Simulation summary

Crystal & Symmetry & System & measured & Theory & Result \\
\hline
GaAl3BAs5 & R3m, No. 160 & (11-20) face, 5.8 Å thick layer & - & HSE06 & calculated E_g^dir 0.457 eV \\
K2HOBr & P2_1/m, No. 11 & (100) face, 12.6 Å thick layer & - & HSE06 & calculated E_g^dir 4.758 eV \\
WMoSSe3 & P2_1/m, No. 11 & sheet, thickness of 2 layers & - & PBEsol & calculated E_g^dir 1.544 eV \\
LaCuO3 & Pbcm, No. 57 & (010) face, 19.0 Å thick layer & - & r2SCAN & calculated E_g^dir 1.093 eV \\
SrHOBr & C2/m, No. 12 & (010) face, 6.4 Å thick layer & - & MS1 & calculated E_g^dir 4.585 eV \\
Cd4ZnS5 & - & (010) film, thickness ≈ 10 Å, indexed as {110} in the underlying cubic cell, Se substituted for the outermost S & - & HSE06 & calculated E_g^dir 2.369 eV \\
Mg2Zn3S3Te2 & R3m, No. 160 & (11-20) face, 4.1 Å thick layer & - & PBEsol & calculated E_g^dir 2.935 eV \\
In5P2As3 & C2 & (100) surface, 9.5 Å film & In5P2As3 (alloy, F-43m): band gap 0.79 eV (film, 77 K, photoluminescence) & r2SCAN & calculated E_g^dir 1.082 eV \\
Ti2Pt3S5Se5 & Cm & sheet, 2 layers & - & HISS & calculated E_g^dir 1.119 eV \\
TlI3 & Pnma, No. 62 & (010) face, 12.4 Å thick layer & - & HSE06 & calculated E_g^dir 2.596 eV \\
Rb4BeP2 & R-3m, No. 166 & - & - & HSE06 & calculated E_g^dir 1.728 eV \\
Cs2SnZn2Te4 & C2/m, No. 12 & - & - & PBEsol & calculated E_g^dir 0.861 eV \\
In2Ga2AlN5 & C2, No. 5 & (100) face, 7.4 Å thick layer & - & HSE06 & calculated E_g^dir 1.365 eV \\
SrHSBr & P6_3mc, No. 186 & (11-20) face, 4.7 Å thick layer & - & rev-vdW-DF2 & calculated E_g^dir 3.559 eV \\
CdSn4Te5 & I4 & (110) surface, 20.9 Å film & - & HSE06 & calculated E_g^dir 0.783 eV \\
KMgSbCl6 & P312, No. 149 & (11-20) face, 13.4 Å thick layer & - & HSE06 & calculated E_g^dir 4.315 eV \\
In3Al2N2P3 & Imm2, No. 44 & (100) face, 5.6 Å thick layer & - & HSE06 & calculated E_g^dir 1.070 eV \\
Li2ZnGeO4 & Pmn2_1, No. 31 & - & - & HSE06 & calculated E_g^dir 5.033 eV \\
MgCdS2 & Pna21 & - & - & PBEsol & calculated E_g^dir 2.195 eV \\
rock-salt RaO & - & (110) face, 22.1 Å thick layer & - & HSE06 & calculated E_g^dir 2.347 eV \\
MgCd2SSe2 & Immm, No. 71 & (010) face, 11.0 Å thick layer & - & HSE06 & calculated E_g^dir 1.809 eV \\
Ca2CdSb2 & Pnma, No. 62 & - & - & BEEF-vdW & calculated E_g^dir 0.480 eV \\
BiIn2GaS6 & P2_1/m, No. 11 & (010) face, 3.8 Å thick layer & - & HISS+SOC & calculated E_g^dir 3.364 eV \\
LiZrRhPb & F-43m & (110) surface, 11.5 Å film & - & HISS+SOC & calculated E_g^dir 0.234 eV \\
MgHg2SSe2 & Cmc21 & (010) surface, 10.9 Å film & - & HLE16 & calculated E_g^dir 1.869 eV \\
MgSnAt4 & C2/m & - & - & rVV10 & calculated E_g^dir 1.623 eV \\
Cs2TlCl5 & I4mm, No. 107 & (100) face, 7.7 Å thick layer & - & HISS+SOC & calculated E_g^dir 4.309 eV \\
Al2BPAs2 & P3m1, No. 156 & - & - & HSE06 & calculated E_g^dir 1.095 eV; m_h* (harmonic average over directions) 0.273 m_0 \\
RaPo3 & P4/mbm & (100) surface, 4.1 Å film & - & HSE06 & calculated E_g^dir 1.293 eV \\
GaAl2As3 & Pmn2_1, No. 31 & (100) face, 10.0 Å thick layer & - & HSE06 & calculated E_g^dir 1.775 eV \\
MgCdZn3Te5 & R3m, No. 160 & (11-20) face, 4.4 Å thick layer & - & PBEsol & calculated E_g^dir 2.360 eV \\
BaMgO2 & P4/nmm, No. 129 & (100) face, 11.8 Å thick layer & - & PBEsol & calculated E_g^dir 3.042 eV \\